DFT results

formula  space group  system  experiment  functional  result
Ta2MoCd  Fm-3m  -  -  DFT-LDA  ΔHf 0.27 eV per atom
TiSnS4  P-3m1  pressure: 3 GPa  -  PBE+D3(BJ)  lattice parameter along the a axis 3.491 Å; c 10.84 Å; ρ 4.279 g/cm³; average nearest-neighbour interatomic distance 2.480 Å; shortest bond length from Sn to its first coordination sphere 2.526 Å; longest Sn–neighbour distance in the first coordination sphere 2.526 Å
ordered Al0.75In0.25N  Pm-3m  -  -  DFT (PBE)  electron band mass 0.35 m0
TaV4WC6  P-6  biaxially strained by -0.8% in the (0001) plane  -  PET-OMat-S (machine-learned potential)  mean atomic volume 9.7 Å³ per atom
antimony telluroiodide (SbTeI)  P2_1/c  -  SbTeI (C2/m): volume = 34.63 Å³/atom (diffraction)  SevenNet-0+D3(BJ) (machine-learned potential)  mean atomic volume 35.3 Å³ per atom
calcium cyanamide (CaCN2)  R-3m  applied [0001]–[1-100] shear of +3%  -  DFT-LDA  calculated direct gap Eg,dir 4.061 eV
LaCo2As2  I4/mmm  -  net moment = 0.176 μB/atom (with 1.98 Co atoms per formula unit, at 10 K, from the magnetisation in a field, on a polycrystal)  r2SCAN meta-GGA  magnetic moment 0.38 μ_B/atom
metallic lead (Pb)  Im-3m  -  -  LAK  electronic density of states near the Fermi level (within about 0.2 eV) 0.642 states/eV per atom; mean Fermi speed 11.94 10⁵ m/s
Ru2Cu3  I4/mmm  lattice fixed to that of Ru2Al3  -  DFT (PBE)  electronic density of states near the Fermi level (within about 0.2 eV) 1.312 states/eV per atom; isotropically averaged Drude plasma energy 4.442 eV; ab-plane unscreened plasma frequency 4.917 eV; intraband plasma frequency ωp (E ∥ c) 3.294 eV; ⟨ρλ⟩ (orientational average) 8.367 10⁻¹⁶ Ω m²; resistivity–mean free path product in the basal plane 6.939 10⁻¹⁶ Ω m²
ordered Si0.5Ge0.25Sn0.25  Pmm2  biaxially strained by +1% in the (001) plane  -  DFT-LDA  lattice parameter along the a axis 4.064 Å; lattice constant b 4.089 Å; c 5.687 Å; ρ 4.349 g/cm³; average nearest-neighbour interatomic distance 2.441 Å; shortest bond length from Si to its first coordination sphere 2.393 Å
NaCa2LaTi4O12  P-42m  -  -  HSE06+D3(BJ)-ATM  calculated direct gap Eg,dir 3.337 eV
tetragonal SZO  -  -  SrZrO3 (Pnma): volume = 13.79 Å³/atom (diffraction)  PET-OMAD-S (machine-learned potential)  mean atomic volume 13.7 Å³ per atom
ordered Sn0.25Ge0.75Te  C2/m  under uniaxial strain of -1.2% in the [100] direction  -  r2SCAN meta-GGA  mean atomic volume 27.9 Å³ per atom
Ga3PAs2  Cm  atomic ordering with Cm symmetry  -  PET-OMat-S (machine-learned potential)  ΔHf -0.35 eV per atom
Ti3Co3GeSi2  P-62m  -  -  DFT-LDA  electronic density of states near the Fermi level (within about 0.2 eV) 0.728 states/eV per atom
VHfCN  R3m  -  -  r2SCAN meta-GGA  calculated E_gap 0.00 eV
AgAuSn  I4/mmm  -  -  DFT (PBEsol)  bulk modulus B0 99 GPa
lutetium orthophosphate (LuPO4)  P6_222  -  LuPO4 (I41/amd): volume = 11.45 Å³/atom (diffraction)  PBE+D4  mean atomic volume 13.8 Å³ per atom
erbium tantalate (ErTaO4)  I-4m2  -  -  r2SCAN meta-GGA  magnetic moment 0.50 μ_B/atom
zinc sulphide (ZnS)  P3m1  biaxially strained by -2% in the (0001) plane  -  DFT (PBEsol)  perpendicular strain ε⊥ along the (0001) normal 1.320 %
Si2GeN4  P21/m  +2.4% biaxial strain in the (100) plane  -  DFT (PBEsol)  directionally averaged hole effective mass (harmonic mean) 1.105 m0; avg. in-plane stress (+ = tension) 9.830 GPa
cubic rubidium cadmium trifluoride  Pm-3m  applied [001]–[110] shear of +2.25%  -  PBE+SOC  elastic strain energy 0.566 meV atom⁻¹; shearing stress (τ) 0.404 GPa
ordered Ge0.5SiSn0.5C  P3m1  under uniaxial strain of -0.8% in the [11-20] direction  -  DFT (PBEsol)  electronic density of states near the Fermi level (within about 0.4 eV) 0.138 states/eV per atom; elastic strain energy 0.486 meV atom⁻¹; axial stress under uniaxial loading (tensile positive) -1.354 GPa
silver(I,III) oxide (AgO)  P4_2/mmc  biaxially strained by +1.5% in the (001) plane  -  DFT (PBE)  electronic density of states near the Fermi level (within about 0.2 eV) 0.442 states/eV per atom; mean Fermi speed 3.617 10⁵ m/s; elastic strain energy 2.138 meV atom⁻¹; avg. in-plane stress (+ = tension) 1.540 GPa